With PET-OMat-S (machine-learned potential), we obtain for gadolinium aluminum garnet (GdAG) a polycrystalline longitudinal sound velocity of 7.088 km s⁻¹, a polycrystalline shear wave velocity of 4.047 km s⁻¹ and a Debye temperature from elastic constants of 595.5 K.
With WC, we obtain for Mg2Ga6N (Fm-3m) (remark: doubtful) an average DOS within approximately ±0.2 eV of the Fermi level of 0.337 states/eV per atom.
With HSE06+D3, we obtain for trigonal indium selenoiodide (InSeI) (No. 156) (on the lattice of InSeBr) a theoretical lowest direct bandgap of 2.622 eV and a direction-averaged hole mass mh (harmonic mean) of 0.630 m0.
Calculations on cubic CuVO3 (No. 204) with DFT-PBEsol yield an average volume per atom of 9.3 Å³/atom.
With vdW-DF2, we obtain for La3Mn2N3P2 (I4/mmm) an average DOS within approximately ±0.2 eV of the Fermi level of 0.273 states/eV per atom, a DOS spin polarization near EF of -8.51 % and a largest local magnetic moment (spin contribution) of 1.668 μ_B.
With MVS, we obtain for trigonal ZrSnPtS6 (No. 156) (+1% biaxial strain in the (0001) plane) a CBM effective mass of 0.70 m0.
Calculations on orthorhombic Mg2SeS (No. 26) with rSCAN yield a direction-averaged hole mass mh (harmonic mean) of 1.021 m0 and a median optical transition energy E_med of 7.196 eV.
Calculations on tetragonal MgTlAlTe4 (No. 82) (on the lattice of MgInAlTe4) with DFT-HSE06 yield a theoretical lowest direct bandgap of 1.521 eV.
Calculations on orthorhombic Pd2In3Bi (No. 42) with DFT-HSE06 yield an average volume per atom of 21.3 Å³/atom.
With DFT (LDA), we obtain for tetragonal BaPbRhGe2 (No. 107) an enthalpy of formation of -0.54 eV per atom.
With r²SCAN+rVV10, we obtain for monoclinic Sc3Ni4Zn2 (No. 12) an enthalpy of formation of -0.40 eV per atom.
Calculations on orthorhombic B4PAsSb2 (No. 25) with DFT-r2SCAN yield a direction-averaged hole mass mh (harmonic mean) of 0.224 m0.
With DFT-HSE06, we obtain for Al3B2Sb5 (I-4m2) (-4.5% biaxial strain in the (001) plane) (remark: doubtful: two programs disagree under PBEsol) an E_strained − E_unstrained of 41.86 meV per atom.
With DFT-PBEsol, we obtain for ScCr4C4 (I4/m) a crystal density of 5.596 g/cc, an average distance from each atom to its closest neighbor of 1.943 Å, a lattice parameter a of 7.697 Å, a lattice parameter c of 3.015 Å and a mean bond length between the Sc site and its 8 nearest neighbours of 2.464 Å.
Calculations on triclinic C14H12N2Se4 (No. 2) (at 2 GPa) with evGW0@r²SCAN yield a theoretical lowest direct bandgap of 1.830 eV.
With DFT-PBEsol, we obtain for Mg5ZnSe5Te (P3) an enthalpy of formation of -1.04 eV per atom.
With PET-OMat-S+D3(BJ) (machine-learned potential), we obtain for triclinic C14H4Br10 (No. 2) (at 3 GPa) an average volume per atom of 15.0 Å³/atom. In experiments on C14H4Br10 (P-1) at ambient pressure, the volume is 17.65 Å³/atom (273 K, diffraction).
With r²SCAN+D3(BJ), we obtain for monoclinic C20H8Cl4N2 (No. 14) (at 4 GPa) a lattice parameter a of 3.534 Å, a lattice parameter b of 11.64 Å, a lattice parameter c of 16.34 Å, a crystal density of 2.083 g/cc, an average distance from each atom to its closest neighbor of 1.269 Å and a shortest Cl nearest-neighbour distance of 1.706 Å.
With PET-OMAD-S (machine-learned potential), we obtain for rhombohedral GeSi8C (No. 160) a bulk modulus K of 95 GPa.
With PBE0, we obtain for tetragonal Ga2SnTe (No. 122) a theoretical energy gap of 1.15 eV.
With r²SCAN+D3(BJ), we obtain for monoclinic Bi4S3Te3 (No. 8) (+3% biaxial strain in the (0001) plane) (remark: doubtful: two programs disagree under rev-vdW-DF2) a CBM effective mass of 0.28 m0.
Calculations on rhombohedral Fe3Pb2 (No. 166) with MS0 yield an average DOS within approximately ±0.2 eV of the Fermi level of 0.430 states/eV per atom, a DOS spin polarization near EF of 18.15 % and a largest local magnetic moment (spin contribution) of 2.466 μ_B.
Calculations on trigonal ZrTiVN3 (No. 156) (-4.5% biaxial strain in the (11-20) plane, other dimensions held) with SCAN+rVV10 yield an average DOS within approximately ±0.2 eV of the Fermi level of 0.458 states/eV per atom.
With DFT-HSE06, we obtain for monoclinic Ti2Nb2Cr6CoNi (No. 10) an average DOS within approximately ±0.4 eV of the Fermi level of 0.813 states/eV per atom.